DFT results

Task: estimate the MACE-MPA-0 (machine-learned potential) result for ZrTiCSe [P-6m2].
Answer: volume 15.1 Å³ per atom

Q: What does MS0 give for trigonal CV2 [P-3m1]?
A: The volume is 10.7 Å³ per atom.
When CV2 (Pbcn) is measured, the volume is 10.99 Å³/atom (diffraction).

Q: What does r2SCAN give for orthorhombic Ti3TaNi2 [Fmm2]?
A: The volume is 14.8 Å³ per atom.

Q: What does PBEsol give for CoTe [P63/mmc]?
A: The volume is 16.7 Å³ per atom.

Task: estimate the r2SCAN result for tetragonal NdInOSe2 [P4/nmm] (at 3 gigapascals).
Answer: volume 21.2 Å³ per atom

Task: estimate the PBEsol result for half-Heusler HfCoBi [F-43m].
Answer: volume 19.0 Å³ per atom

Task: estimate the MACE-MPA-0 (machine-learned potential) result for trigonal Ga2AlP2As [P-3m1] (at 3 gigapascals).
Answer: volume 16.8 Å³ per atom

Task: estimate the PBEsol+D3(BJ) result for orthorhombic Hg2CdSeTe2 [Imm2] (at 3 gigapascals).
Answer: volume 29.6 Å³ per atom

Q: What does PBEsol give for hexagonal SrPtAl [P-62m]?
A: The volume is 21.2 Å³ per atom.

Q: What does GFN1-xTB (tight binding) give for 8H-SiC (ε_[0001] = +3%, uniaxial)?
A: The volume is 11.5 Å³ per atom.
Measurements on unstrained SiC (8-layer polytype, P63mc) find a volume of 10.34 Å³/atom (diffraction).

Q: What does Stillinger-Weber (force field) give for HgZn3S2Se2 [Pm] (+1% uniaxial strain along [100])?
A: The volume is 22.7 Å³ per atom.

Task: estimate the PBEsol result for monoclinic Mg2Zn2S3Se [Pm].
Answer: volume 21.7 Å³ per atom

Q: What does SevenNet-l3i5 (machine-learned potential) give for NaLaHfSnO6 [R3]?
A: The volume is 13.4 Å³ per atom.

Q: What does r2SCAN give for trigonal Ga2Al2N3P [P3m1] ((0001) in-plane biaxial strain of +0.8%)?
A: The volume is 12.9 Å³ per atom.

Q: What does HSE06 give for monoclinic Mg2BeTe3 [Cc]?
A: The volume is 29.5 Å³ per atom.

Q: What does optB88-vdW give for TeSe2 [C2] (-3% uniaxial strain along [010]) (remark: doubtful: it relaxed to a cell whose proportions differ from the given one's by over 8%)?
A: The volume is 28.9 Å³ per atom.

Q: What does HSE12s give for hexagonal La2CSe [P63/mmc]?
A: The volume is 24.9 Å³ per atom.

Task: estimate the PBEsol result for Mg2La2Ag3AuIn2 [C2].
Answer: volume 23.1 Å³ per atom

Task: estimate the LDA result for CaNi2SiAs [I4mm].
Answer: volume 14.9 Å³ per atom

Task: estimate the r2SCAN result for tetragonal Ga4AlN4As [I-4m2] (at 10 gigapascals).
Answer: volume 12.3 Å³ per atom

Q: What does r2SCAN+D3(BJ) give for As2Se3 [C2/m] (-1.5% uniaxial strain along [010])?
A: The volume is 24.0 Å³ per atom.
Measurements on unstrained As2Se3 (C2/m) find a volume of 23.13 Å³/atom (diffraction).

Q: What does EAM (force field) give for TiAgAl5 [P4/mmm]?
A: The volume is 18.5 Å³ per atom.

Task: estimate the PET-OMAD-S (machine-learned potential) result for rhombohedral SnHfO3 [R3m] ((0001) in-plane biaxial strain of -1.5%).
Answer: volume 13.9 Å³ per atom

Task: estimate the SevenNet-l3i5 (machine-learned potential) result for tetragonal Ni4Ga3Ge [P4/mmm] (remark: doubtful: it relaxed to a cell whose proportions differ from the given one's by over 8%).
Answer: volume 12.5 Å³ per atom